Compound; Space group; Case; Functional; Remark; Theoretical electronic band gap [eV]; observed
rock-salt ZnTe; Fm-3m; -; PW91; -; 0.00; ZnTe (F-43m): band gap = 2.26 eV (298 K)
trigonal SrZn2Sb2; P-3m1; +4.5% biaxial strain in the (0001) plane; WC; -; 0.00; unstrained SrZn2Sb2 (P-3m1): band gap = 0.27 eV (polycrystal, thermal gap from the Seebeck maximum)
tetragonal InAl2NAs2; I-4m2; +2% biaxial strain in the (001) plane; DFT-LDA; -; 0.00; -
cubic InB3N4; P-43m; -; GGA-PBE; -; 3.40; -
K3P; Fm-3m; -; HSE06@PBE; -; 1.62; -
alpha-trimagnesium diantimonide; -; +1% uniaxial strain along [11-20]; GGA-PBEsol; -; 0.00; unstrained Mg3Sb2 (hexagonal, P-3m1): band gap = 0.82 eV
tetragonal LiBeAs; P4/nmm; on the lattice of LiBeP; GW (G0W0@PBE); -; 1.60; -
zinc-blende gallium(III) phosphide; F-43m; -; GLLB-SC; -; 2.53; band gap = 2.3 eV (zinc-blende, indirect)
hexagonal ordered Si0.5Sn0.5; P-6m2; -2.4% biaxial strain in the (0001) plane, other dimensions held; GGA-PBEsol; doubtful: the gap is so narrow that the bands may be crossed or inverted; 0.02; -
rhombohedral NaNCO; R3m; +1% biaxial strain in the (0001) plane; GLLB-SC; -; 8.26; -
trigonal In2AlN3; P-3m1; +1.5% shear strain between [0001] and [11-20]; HSE06@PBE; -; 2.19; -
cubic magnesium iron hexahydride (Mg2FeH6); Fm-3m; -; GGA-PBEsol; -; 1.81; -